Simulation summary

OFR2 run on PbSe [I4/mmm] finished: calculated band gap = 0.65 eV [lab value: PbSe (Fm-3m): band gap = 0.27 eV (powder, diffuse reflectance)]